Computed values

PBEsol run on AgHg2AlS4 (I-42m) (remark: doubtful: two programs disagree under PBEsol) finished: directionally averaged lattice thermal conductivity κ_L at 300 K = 0.787 W m⁻¹ K⁻¹, phonon thermal conductivity perpendicular to the c-axis at 300 K = 0.862 W m⁻¹ K⁻¹, κ_L along the c axis at 300 K = 0.637 W m⁻¹ K⁻¹, mean phonon thermal conductivity κ_ph at 300 K, excluding phonon-isotope scattering = 0.788 W m⁻¹ K⁻¹
SCAN+rVV10 run on HfIn3N4 (Pm-3m), -0.8% isotropic strain within the (110) plane finished: volume per atom = 12 Å³ per atom
PBEsol run on WAlSe4 (C2/m) finished: enthalpy of formation = -0.5 eV per atom
HSE12+SOC run on HfIrCu (Cmcm) finished: electronic DOS in a window of about ±0.2 eV centered on the Fermi energy = 0.392 states/eV per atom
v2-sregTM run on La2Rh4CoNiB2 (I4/mmm) finished: magnetization M = 0.1 μ_B/atom
LDA run on rock salt NaBr finished: longitudinal sound velocity v_l (polycrystalline) = 3.605 km s⁻¹, speed of sound (shear waves, polycrystal) = 2.010 km s⁻¹, elastic Debye temperature θ_D = 230.2 K; vs experiment: longitudinal speed of sound 3.33 km/s (298 K), transverse speed of sound 1.89 km/s (at 298 K), Debye temperature 225 K (rocksalt, calorimetric, low-temperature limit)
PBEsol run on PdAl2Se4 (I-42m) finished: lowest optical phonon frequency at Γ (imaginary shown as negative) = 60.10 cm^-1
PET-MAD-S 1.6 (machine-learned potential) run on MnRe3Ga4Si4 (I4mm), uniaxial strain ∥ [110]: +3%, transverse dimensions constant (remark: without LO-TO splitting) finished: top zone-centre optical mode = 422 cm^-1
HSE03 run on RuGe2 (C2/m) finished: lowest optical phonon frequency at Γ (imaginary shown as negative) = 125.9 cm^-1
HSE06 run on KHg2InSe4 (I222) finished: speed of sound (shear waves, polycrystal) = 1.172 km s⁻¹, elastic Debye temperature θ_D = 121.9 K
GFN1-xTB (tight binding) run on zinc blende BeTe, shear strain of +2.25% between the [110] and [001] directions finished: lowest optical phonon frequency at Γ (imaginary shown as negative) = 624.9 cm^-1
HSE06 run on Mn2FePb (P4/mmm) finished: calculated VBM–CBM gap = 0.0 eV